First-principles data

Sn6CuAg5 (P-3m1); GGA-PBE; energy of formation 0.02 eV per atom
NiZrHfP (P21/m); MS2 (remark: doubtful: it includes the strain energy of another functional's geometry); energy of formation -0.97 eV per atom
Cs2FBr (P4/mbm); vdW-DF-C09; energy of formation -2.58 eV per atom
GaZn4CdOs2 (R-3m); DFT-LDA; energy of formation 0.29 eV per atom
W3GeSi5 (Cm); rev-vdW-DF2; energy of formation -0.24 eV per atom
Al2Mn3La3C2 (P-4m2); GGA-PBEsol; energy of formation 0.21 eV per atom
BiAlO3 (R-3c); MACE-MPA-0+D3(BJ) (machine-learned potential); energy of formation -2.32 eV per atom
GeNi2O4 (I-42m); AM05; energy of formation -0.83 eV per atom
TlKAs2F12 (P-1); r2SCAN meta-GGA (remark: doubtful: it includes the strain energy of another functional's geometry); energy of formation -2.49 eV per atom
alpha-SnO (P4/nmm), started as Cmce; vdW-DF; energy of formation -1.44 eV per atom [observed: formation enthalpy = -285.8 kJ/mol (298 K)]
WMoSe4, 2D sheet; GGA-PBE; energy of formation -0.63 eV per atom
Sn2MnCuHo (P4/nmm); GGA-PBE; energy of formation -0.23 eV per atom
Sn2TaS3Se3 (P3m1); PBE+D3(BJ); energy of formation -0.56 eV per atom
NiCoIrSi6 (P3m1); GGA-PBE (remark: doubtful: it includes the strain energy of another functional's geometry); energy of formation -0.40 eV per atom
V2Nb4K2O13 (C2/m); PBE+U; energy of formation -2.81 eV per atom
GeBi2Te4 (I-4m2); r2SCAN meta-GGA (remark: doubtful: it includes the strain energy of another functional's geometry); energy of formation -0.06 eV per atom [observed: GeBi2Te4 (alloy, R-3m): formation enthalpy = -0.1688 eV/atom (quantitative DTA)]
boron nitride (F-43m); vdW-DF-cx (remark: doubtful: it includes the strain energy of another functional's geometry); energy of formation -1.38 eV per atom [observed: formation enthalpy = -266.9 kJ/mol (powder, 298.15 K, fluorine bomb calorimetry)]
Zn4Ag2AuPt (Pmmm); RPBE (remark: doubtful: it includes the strain energy of another functional's geometry); energy of formation -0.15 eV per atom
Heusler FeCo2Ge (Fm-3m); GGA-PBEsol; energy of formation -0.19 eV per atom [observed: formation enthalpy = -46.39 kJ/mol, or -0.1202 eV/atom (powder, 298 K, high-temperature direct synthesis calorimetry)]
TaW (I41/amd); GGA-PBE; energy of formation -0.06 eV per atom
MnFePtNi (Pmmm); MACE-MPA-0 (machine-learned potential); energy of formation -0.20 eV per atom
Ga2SeS (P-3m1); PET-OMAD-S+D3(BJ) (machine-learned potential); energy of formation -0.62 eV per atom
Zr2As2S (P63/mmc); GGA-PBE; energy of formation -0.89 eV per atom
GaInNAs (P3m1); PW91 (remark: doubtful: it includes the strain energy of another functional's geometry); energy of formation -0.02 eV per atom
AlSc3Y3N7 (R3m); PET-OMat-S (machine-learned potential); energy of formation -1.69 eV per atom
Cs3KBrICl2 (P4/mmm); DFT-LDA; energy of formation -2.23 eV per atom
Al3InO6 (R32), R3 order with 38% unlike pairs; DFT-LDA (remark: doubtful: it includes the strain energy of another functional's geometry); energy of formation -3.11 eV per atom
Cd2Mg2Se3Te (Cm); LAK; energy of formation -1.03 eV per atom
phenacite-type trigermanium tetranitride; SevenNet-l3i5+D3(BJ) (machine-learned potential); energy of formation -0.19 eV per atom [observed: Ge3N4 (phase not stated): formation enthalpy = -15.1 kcal/mol (298 K)]
BiLiCs2Cl6 (P4/mmm); DFT-LDA (remark: doubtful: it includes the strain energy of another functional's geometry); energy of formation -1.72 eV per atom
VTa2C3 (P-6); GGA-PBEsol; energy of formation -0.04 eV per atom
Sn2Ge3Si3 (Pm); GGA-PBE; energy of formation 0.10 eV per atom